First-principles data

Bi6S2Te7 [C2/m, no. 12]
functional: GW (G₀W₀@r2SCAN)
computed min. direct gap: 0.725 eV

C12H12N2Se2 [P-1, no. 2], at 3 GPa
functional: HSE06+D3
computed min. direct gap: 2.873 eV

Te2I [C2/m, no. 12], +2.25% shear strain between [001] and [010]
functional: LC-ωPBE
computed min. direct gap: 5.549 eV

SnZnP2 [Aem2, no. 39]
functional: DFT (r2SCAN)
computed min. direct gap: 0.855 eV
experiment: SnZnP2 (I-42d): band gap 1.66 eV (298 K, direct)

BaSiOSe2 [P2_12_12_1, no. 19], on the lattice of SrSiOSe2
functional: r2SCANh
computed min. direct gap: 3.896 eV

C4H8N2O2Se [P-1]
functional: r2SCAN+D4
computed min. direct gap: 2.712 eV

CuAu-type In0.5Ga0.5P, -1.2% biaxial strain in the (001) plane
functional: PBEsol+D3(BJ)
computed min. direct gap: 1.011 eV
experiment: unstrained In0.5Ga0.5P (alloy, F-43m): band gap 1.9 eV (295 K)

ZnNaP [P-6m2, no. 187]
functional: r2SCAN0+SOC
computed min. direct gap: 2.558 eV